TM predicts that CaCu2Ge2 (I4/mmm) has a volume of 16.8 Å^3/atom.
PBEsol gives rhombohedral ZnSnS₃ (R3̄, no. 148) a volume of 21.3 Å^3/atom.
PBEsol gives K3AuSeS (R3c) a volume of 32.5 Å^3/atom.
r²SCAN predicts that hexagonal MgB₂ has a volume of 9.5 Å^3/atom. In experiments on it, the volume is 9.68 Å³/atom (diffraction).
PET-MAD-S 1.6 (machine-learned potential) predicts that rhombohedral Au₂Zn₃ (R3̄m, no. 166) has a volume of 15.4 Å^3/atom.
PBEsol gives monoclinic Au₂Ag₈InSb (C2/m, no. 12) a volume of 17.7 Å^3/atom.
HSE06 gives LaNiGe2Sn (I4mm) a volume of 20.5 Å^3/atom.
PBEsol gives monoclinic Ta₂NbGeSi₅ (C2, no. 5) a volume of 14.6 Å^3/atom.
PET-OMat-S (machine-learned potential) gives tetragonal Bi₂MoO₆ (I4̄2m, no. 121) a volume of 16.1 Å^3/atom. In the lab, Bi2MoO6 (Pca21) shows a volume of 13.59 Å³/atom (diffraction).
GFN1-xTB (tight binding) gives orthorhombic GaAl₄P₂As₃ (Imm2, no. 44) a volume of 21.8 Å^3/atom.
HSE06 gives rhombohedral GeTiO₃ (R3̄, no. 148) (remark: doubtful: it relaxed to a cell whose proportions differ from the given one's by over 8%) a volume of 15.7 Å^3/atom.
r²SCAN predicts that tetragonal Ba₄CaSc₃Sb₄ (I4̄2m, no. 121) has a volume of 35.5 Å^3/atom.
PBEsol predicts that trigonal TiTaSi₃C₅ (P3m1, no. 156) has a volume of 11.6 Å^3/atom.
PET-MAD-S 1.6 (machine-learned potential) predicts that Sc4Se5S (Pm) has a volume of 24.3 Å^3/atom.
r²SCAN predicts that monoclinic Ag₄Ti₂SeSTe₄ (Cm, no. 8) has a volume of 28.6 Å^3/atom.
LDA gives cinnabar-type HgSe (P3221) (-1.5% biaxial strain in the (11-20) plane) a volume of 23.8 Å^3/atom. In the lab, unstrained HgSe (F-43m) shows a volume of 28.15 Å³/atom (diffraction).
EAM (force field) gives cubic Ti₂MoAu (Fm3̄m, no. 225) a volume of 17.6 Å^3/atom.
HSEsol predicts that C54 RuAl₂ (-0.5% biaxial strain in the (100) plane) has a volume of 13.3 Å^3/atom.
LDA gives orthorhombic In₃BP₄ (Pmm2, no. 25) a volume of 20.8 Å^3/atom.
r²SCAN predicts that InGa2NAs2 (Cm) has a volume of 19.9 Å^3/atom.
LDA predicts that rhombohedral Y₂LuAlS₆ (R3, no. 146) has a volume of 21.5 Å^3/atom.
r2SCAN+D3(BJ) predicts that monoclinic HfPtS₄ (C2/m, no. 12) has a volume of 20.6 Å^3/atom.
r²SCAN predicts that tetragonal MgTiCuIn (P4mm, no. 99) has a volume of 17.5 Å^3/atom.
PET-OMAD-S (machine-learned potential) gives 4H-ZnS (P63mc) (+0.8% uniaxial strain along [0001]) a volume of 19.3 Å^3/atom. Experimentally, unstrained ZnS (4-layer polytype, P63mc) has a volume of 19.81 Å³/atom (diffraction).